First-principles data

At the hybrid DFT (HSE06) level, WNb2C3 (Cm) shows a formation energy of -0.20 eV per atom. At the r2SCAN+rVV10 level, NbSi (Pnma) (remark: doubtful: it includes the strain energy of another functional's geometry) shows a formation energy of -0.60 eV per atom. At the hybrid DFT (HSE06) level, InNi2 (Fd-3m) shows a formation energy of 0.04 eV per atom. According to hybrid DFT (HSE06), CuCdMg2S4 (R3m) has a volume of 17.5 Å³ per atom. At the DFT (PBEsol) level, Ta2Hf2C3N (Pmmm) shows a bulk modulus of 291 GPa. According to DFT (PBEsol), Zn4CdSe2Te3 (R3m) (ε_[1-100] = +2%, uniaxial) has a volume of 27.0 Å³ per atom. At the r2SCAN+rVV10 level, Ru3Mn3NbTa2Ti3 (Cmm2) shows a formation energy of -0.45 eV per atom. According to DFT (r2SCAN), Zn4BeSe2Te3 (Cm) (pressurized to 2 GPa) has a longest distance from Te to its first shell of neighbours of 2.619 Å and a change in volume of -3.223 %. In experiments on unstrained SrO2 (I4/mmm), the volume is 13.76 Å³/atom (diffraction). At the DFT-LDA level, SrO2 (Immm) (ε_[100] = -1%, uniaxial) shows a volume of 14.4 Å³ per atom. At the r2SCAN+D3(BJ)-ATM level, Mg4S3O5 (R3) shows a static dielectric constant of 15.8. Experiment gives SnCdCu2Te4 (I-42m) a highest zone-centre phonon of 196 cm⁻¹ (powder, Raman). At the BEEF-vdW level, stannite-type SnCdCu2Te4 (remark: without LO-TO splitting) shows a highest zone-center phonon frequency of 172 cm⁻¹. At the DFT (PBEsol) level, AlGaScN3 (Imm2) (ε_[010] = +1.5%, uniaxial) shows an energy relative to the unstrained cell of 1.665 meV/atom and a uniaxial stress, positive in tension of 3.675 GPa. According to rVV10, SnZrS2Te2 (P3m1) (ε_[11-20] = -1.5%, uniaxial) has a volume of 27.9 Å³ per atom. At the SevenNet-0 (machine-learned potential) level, Au2PtHf (P4/mmm) shows a shear modulus (Hill average) of 30.34 GPa, a Young's modulus (Hill average) of 86.41 GPa, an elastic constant C11 of 250.7 GPa, an elastic constant C12 of 202.6 GPa, an elastic constant C13 of 154.3 GPa and an elastic constant C33 of 209.6 GPa. At the HSE06+D3(BJ) level, HfSH2 (R-3m) shows a formation energy of -1.01 eV per atom. At the r2SCAN+D4 level, Rb2TeS2 (Cmc21) ((001)-plane biaxial strain: +2%) shows a computed band gap of 1.38 eV. Experiment gives CaSi2 (layered Zintl phase, R-3m) at ambient pressure a highest zone-centre phonon of 415 cm⁻¹ (powder, Raman spectroscopy). At the DFT (PBEsol) level, AlB2-type CaSi2 (pressurized to 10 GPa) (remark: without LO-TO splitting) shows a highest zone-center phonon frequency of 488 cm⁻¹. According to DFT (PBEsol), ordered Hf0.5Ti0.5Al (P4/mmm) has a density of states within about 0.2 eV of the Fermi level of 0.822 states/eV per atom, a mean Fermi velocity of 4.073 10⁵ m/s, a shear modulus (Hill average) of 68.12 GPa, a Young's modulus (Hill average) of 171.4 GPa, an elastic constant C11 of 175.6 GPa and an elastic constant C12 of 92.14 GPa. Experiment gives HfO2 (P21/c) a formation enthalpy of -1113 kJ/mol (monoclinic, 298 K). At the MACE-MPA-0 (machine-learned potential) level, monoclinic HfO2 (P21/c) shows a formation energy of -3.73 eV per atom. According to CHGNet 0.3.0 (machine-learned potential), KCuCl2 (I-42d) (+1.5% biaxial strain in the (001) plane, other dimensions held) has an energy relative to the unstrained cell of 2.172 meV/atom and a mean in-plane stress, positive in tension of 0.847 GPa. At the CHGNet 0.3.0 (machine-learned potential) level, Cu2Ni (P-3m1) (ε_[11-20] = +1.5%, uniaxial) shows an energy relative to the unstrained cell of 0.981 meV/atom and a uniaxial stress, positive in tension of 1.727 GPa. At the DFT (PBEsol) level, PbLi2GeS3Se (Cm) shows an elastic Debye temperature of 247.0 K. In experiments on unstrained Al2S3 (α, P61), the band gap is 4.1 eV (300 K). According to rev-vdW-DF2, Al2S3 (P3m1) (constrained to the Al2Se3 lattice) has a computed band gap of 2.08 eV. At the PET-OMat-S (machine-learned potential) level, Ga3AlPSb3 (Amm2) shows a formation energy of -0.16 eV per atom.